DFT results

Compound & Space group & Case & Theory & Remark & Result & experiment \\
\hline
trigonal O$_6$RuSrTe & P312, #149 & - & HSE06 hybrid DFT & without LO-TO splitting & top zone-centre optical mode 694 1/cm & - \\
monoclinic Se$_2$SnZn & Cm, #8 & - & r2SCAN meta-GGA & - & hole eff. mass (directional harmonic avg.) 0.610 m_e & - \\
TiCuAl6 & P4/mmm & - & rMS-RPBEl & - & DOS near E$_F$ (about ±0.2 eV) 0.541 states/eV per atom & - \\
tetragonal Ca$_2$GaSr & P4/mmm, #123 & - & PET-OMat-S (machine-learned potential) & - & incompressibility 22 GPa & - \\
orthorhombic ordered Zn$_{0.25}$Cd$_{0.25}$Hg$_{0.5}$Se$_{0.25}$Te$_{0.75}$ & Pmm2, #25 & - & DFT-LDA & - & cell volume per atom 30.0 Å³/atom & - \\
hexagonal MgS$_2$Sn & P6$_3$mc, #186 & - & DFT-LDA & without LO-TO splitting & top zone-centre optical mode 402 1/cm & - \\
tetragonal MoTa$_2$V & P4/mmm, #123 & - & GGA-PBEsol & - & calculated band-gap energy 0.00 eV & - \\
hexagonal LaSiZn & P6$_3$/mmc, #194 & - & HSE06 hybrid DFT & - & calculated band-gap energy 0.00 eV & - \\
K2AgOBr & P4/mmm & - & GAM & - & electron band mass 0.33 m_e & - \\
Th3Se3H3IBr2 & Cm & - & HISS & - & calculated band-gap energy 3.94 eV & - \\
monoclinic GeSSe$_2$Sn$_2$ & Cm, #8 & - & r2SCAN meta-GGA & doubtful: it relaxed to a cell whose proportions differ from the given one's by over 8% & v$_L$ (polycrystal) 2.893 km s⁻¹; v$_t$ (polycrystal) 1.653 km s⁻¹; elastic-constant Debye temperature T$_D$ 184.2 K & - \\
CrAl3 & I4/mmm & - & MACE-MPA-0 (machine-learned potential) & - & cell volume per atom 14.2 Å³/atom & - \\
orthorhombic CaO$_8$SeZr$_2$ & Cmmm, #65 & on the lattice of CaZr2TeO8 & r2SCAN meta-GGA & - & wavenumber of the lowest-lying optical phonon at the Brillouin zone centre (negative if imaginary) 82.23 1/cm & - \\
orthorhombic F$_3$Sb & Ama2, #40 & at 1 GPa & HSE06+D3 & - & cell volume per atom 15.7 Å³/atom & F3Sb (Ama2) at ambient pressure: volume 16.76 Å³/atom (diffraction) \\
YScPt4Al2 & P-6m2 & - & PET-OMat-S (machine-learned potential) & - & E$_f$ -1.16 eV per atom & - \\
tetragonal BMo & - & +1.6% biaxial strain in the (100) plane, other dimensions held & MACE-MPA-0 (machine-learned potential) & without LO-TO splitting & top zone-centre optical mode 600 1/cm & - \\
tetragonal Co$_2$P$_2$Zr & I4/mmm, #139 & - & GGA-PBEsol & - & incompressibility 215 GPa & - \\
infinite-layer SrCuO2 & P4/mmm & - & r2SCAN meta-GGA & - & cell volume per atom 13.2 Å³/atom & - \\
Ge3Si5 & R3m & +1.6% uniaxial strain along [0001] & HSE06 hybrid DFT & - & cell volume per atom 21.3 Å³/atom & - \\
monoclinic ordered Cd$_{0.4}$Zn$_{0.6}$O & Cm, #8 & - & HSE06 hybrid DFT & - & calculated E$_g$^dir 1.627 eV & Cd0.4Zn0.6O (alloy, wurtzite, P63mc): optical gap 2.95 eV (direct, electrodeposited polycrystalline film, optical transmission) \\
Ag2PbGeS2Se2 & C2 & - & GGA-PBEsol & - & theoretical density 6.373 g/cc; average nearest-neighbor distance 2.414 Å; cell length a 10.46 Å; unit cell dimension b 6.799 Å; unit-cell edge length c 6.751 Å; conventional unit cell angle β 128.8 degrees & - \\
L12 NbRu3 & Pm-3m & +2% uniaxial strain along [001] & DFT-LDA & - & wavenumber of the lowest-lying optical phonon at the Brillouin zone centre (negative if imaginary) 140.2 1/cm & - \\
tetragonal In$_2$Ti$_3$V & P4/mmm, #123 & at 10 GPa & GGA-PBEsol & - & wavenumber of the lowest-lying optical phonon at the Brillouin zone centre (negative if imaginary) 101.0 1/cm & - \\
hexagonal Al$_3$NiTa$_2$ & P6$_3$/mmc, #194 & - & EAM (force field) & doubtful: it relaxed to a cell whose proportions differ from the given one's by over 8% & cell volume per atom 16.0 Å³/atom & - \\